DFT results

formula & space group & system & theory & remark & result & experimental value \\
\hline
VPtTe$_{4}$ & P2/m & - & PET-OMat-S (machine-learned potential) & - & formation energy -0.31 eV/atom & - \\
MgZn$_{3}$O$_{4}$ & Cm & under uniaxial strain of +3% in the [001] direction & SevenNet-0 (machine-learned potential) & - & volume 12.5 Å³/atom & - \\
Ga$_{2}$InP$_{2}$Sb & P3m1 & - & DFT-PBE & - & formation energy -0.23 eV/atom & - \\
GeSnO4 & F-43m & - & DFT-r2SCAN & doubtful & hole mass (harmonic mean over directions) 2.623 m_e & - \\
RhCoAl2 & P4/mmm & +1.5% uniaxial strain along [100], other dimensions held & SCAN & - & density of states within about 0.2 eV of the Fermi level 0.342 states/eV per atom; mean Fermi velocity 3.689 10⁵ m/s & - \\
Cs$_{2}$PdC$_{2}$ & P$\bar{3}$m1 & - & rSCAN & - & volume 29.5 Å³/atom & volume 29.02 Å³/atom (diffraction) \\
Cu2Tl2SSe3 & C2 & - & DFT (LDA) & doubtful & density of states within about 0.2 eV of the Fermi level 0.081 states/eV per atom & - \\
GaSe (gallium(II) selenide) & - & two-dimensional structure, +0.8% in-plane biaxial strain & DFT-PBEsol & - & lowest optical phonon at the zone centre (negative if imaginary) 53.30 cm⁻¹ & - \\
GeSi$_{3}$O$_{8}$ & C2/m & under an applied pressure of 6 GPa & DFT-PBEsol & - & lattice constant a 8.415 Å; lattice constant b 5.451 Å; lattice constant c 4.221 Å; density 4.887 g/cm³; mean distance to the nearest neighbour 1.772 Å; shortest distance from O to its first shell of neighbours 1.756 Å & - \\
HfZr$_{3}$N$_{4}$ & Pm$\bar{3}$m & - & DFT-PBEsol & - & density 9.025 g/cm³; mean distance to the nearest neighbour 2.269 Å; lattice constant a 4.539 Å; mean distance from the Zr site to its 6 nearest neighbours 2.269 Å & - \\
CdZnSeS & Pmm2 & -2% biaxial strain in the (001) plane & DFT-PBE & doubtful & static dielectric constant 10.7 & - \\
Pb$_{2}$SnGeS$_{6}$ & Amm2 & - & DFT-r2SCAN & doubtful: it includes the strain energy of another functional's geometry & formation energy -0.48 eV/atom & - \\